Simulation summary

Calculations on CNNaO (No. 160) with r2SCAN+rVV10 yield an atomic volume of 13.4 Å3/atom. Experiment gives it a volume of 13.93 Å³/atom (diffraction).

Calculations on AlB4N5 (No. 160) (at p = 5 GPa) with r2SCAN-L yield an atomic volume of 6.7 Å3/atom.

With r2SCAN+D3(BJ), we obtain for wurtzite-kesterite Ag2S4SiZn (under uniaxial strain of -3% in the [001] direction) an atomic volume of 20.3 Å3/atom.

Calculations on AuIrS2 (No. 166) (under uniaxial strain of +2% in the [0001] direction) with r²SCAN yield an atomic volume of 19.4 Å3/atom.

With HSE06, we obtain for Al3V2 (No. 12) an atomic volume of 14.2 Å3/atom.

With r2SCAN+rVV10, we obtain for CdI6Sn2 (No. 12) (under uniaxial strain of -1% in the [100] direction) an atomic volume of 39.1 Å3/atom.

Calculations on Nb3Ni2Ta (No. 38) (-2.4% equibiaxial strain in (100)) with PBEsol yield an atomic volume of 15.0 Å3/atom.

With HSE06, we obtain for AsGaIn3P3 (No. 38) (+2% equibiaxial strain in (001)) an atomic volume of 25.5 Å3/atom.